Simulation summary

In4SbBi3 (P-43m)
functional: optB88-vdW
volume per atom: 40 Å^3/atom

LaAgZnGa2 (I-4m2)
functional: r2SCAN meta-GGA
volumetric mass density: 7.384 g/cc
mean distance to the closest neighbouring atom: 2.701 Å
a: 4.373 Å
cell length c: 10.62 Å
mean distance d_avg of the 4 nearest atoms from the Ag site: 2.604 Å

Ag2ZnSn (Cmmm)
functional: DFT (PBEsol)
elastic Debye temperature θD: 147.8 K

ScAgGa (P-6m2)
functional: MACE-MPA-0 (machine-learned potential)
bulk elastic modulus: 79 GPa

K2HgSnSe4 (I-42m), at 1 GPa
functional: DFT (PBEsol)
volume per atom: 27 Å^3/atom
measured: K2HgSnSe4 (I-42m) at ambient pressure: volume = 28.27 Å³/atom (diffraction)

Mg2ZnIn2Se6 (P1)
functional: evGW0@r2SCAN
calculated energy gap: 2.4 eV

Ag2ZnSiS2Te2 (Fmm2)
functional: r2SCAN meta-GGA
calculated energy gap: 0.2 eV

Ru3Pt2Ni (P4/mmm), (100) plane strained biaxially by +1.5%, remaining dimensions unchanged
functional: r2SCAN meta-GGA
calculated energy gap: 0.0 eV

Ru4RhPt (P-6m2)
functional: r2SCAN meta-GGA
bulk resistivity at room temperature: 13 micro-ohm cm

Pb5SnS4Se2 (P-3m1)
functional: PET-OMAD-S (machine-learned potential)
volume per atom: 26 Å^3/atom

CdZn7S7Se (P3m1)
functional: DFT (PBEsol)
formation enthalpy: -0.8 eV per atom

Cs2Rb2BeAsP (R3m), (0001) plane strained biaxially by +2.25%, remaining dimensions unchanged
functional: DFT (PBEsol)
elastic strain energy: 4.166 meV per atom
average in-plane normal stress (+ tensile, − compressive): 0.738 GPa